Simulation summary

CaGa6 [P4/mmm], on the lattice of SrGa6
functional: DFT (LDA)
DOS within ~0.2 eV of EF: 0.334 states/eV per atom

Hf3PtSe8 [P-3m1], +0.8% biaxial strain in the (0001) plane
functional: HSE06+D3(BJ)
computed minimum vertical band gap: 1.440 eV
E(ε) − E(0): 1.525 meV per atom
average in-plane stress (σxx + σyy)/2 (tensile > 0): 1.309 GPa

hexagonal MnCoGe [P6₃/mmc, #194], -1.5% strain applied along the [112̄0] axis
functional: DFT-PBEsol
remark: without LO-TO splitting
ω_max(Γ): 312 cm-1

Ge2BiInTe5 [Cm]
functional: DFT-PBEsol
average volume per atom: 30.4 Å^3/atom

Mg₂Zn₄Se₃Te₃ [P3m1, #156]
functional: DFT-PBEsol
elastic constant C13: 31.37 GPa
elastic constant C33: 91.24 GPa
elastic constant C44: 15.34 GPa
ν (Hill average): 0.327
vL (polycrystal): 3.960 km/s
polycrystalline shear wave velocity: 2.009 km/s

cubic ZnSe, (110) in-plane biaxial strain of +2%
functional: DFT-HSE06
computed band-gap energy: 2.18 eV
measured: unstrained ZnSe (F-43m): band gap 2.67 eV (300 K, direct)

CoCu2 [P-62m]
functional: DFT-PBEsol
K0: 181 GPa

SrMg₂Bi₂ [I4/mmm, #139], (001) in-plane biaxial strain of -2%
functional: DFT-r2SCAN
remark: without LO-TO splitting
ω_max(Γ): 263 cm-1

Pb₂SnS₂Se [I4/mmm, #139]
functional: PET-MAD-S 1.6 (machine-learned potential)
modulus of rigidity (Hill average): 25.24 GPa
VRH Young's modulus: 65.51 GPa
elastic constant C11: 88.88 GPa
elastic constant C12: 56.05 GPa
elastic constant C13: 17.74 GPa
elastic constant C33: 124.4 GPa

LaSc₃S₄ [Pm3̄m, #221], (001) in-plane biaxial strain of -1.5%
functional: MACE-MPA-0 (machine-learned potential)
average volume per atom: 19.7 Å^3/atom

Mg₂SiO₄ [P3̄m1, #164], (0001) in-plane biaxial strain of +1%
functional: r2SCAN+D3(BJ)-ATM
remark: without LO-TO splitting
ω_max(Γ): 986 cm-1
measured: unstrained Mg2SiO4 (spinel, Fd-3m): highest zone-centre phonon 837 cm⁻¹ (powder, micro-Raman)

YSc3GaN5 [R3m]
functional: r2SCAN-L
computed band-gap energy: 0.60 eV

MnIr₃ [P2/m, #10]
functional: PBEsol+SOC
DOS within ~0.4 eV of EF: 1.060 states/eV per atom
max. atomic spin moment ms: 2.893 μ_B
largest single-atom μ_orb (magnitude): 0.111 μ_B

CdMgSSe [Cm, #8]
functional: DFT-PBEsol
average volume per atom: 25.3 Å^3/atom

Sr₂SnPbSi [Pm, #6], (010) in-plane biaxial strain of +2.4%
functional: DFT-HSE06
average volume per atom: 32.8 Å^3/atom

ordered YIn₁.₅Al₁.₅ [Pmmm, #47]
functional: DFT-PBEsol
ΔEf: -0.43 eV atom⁻¹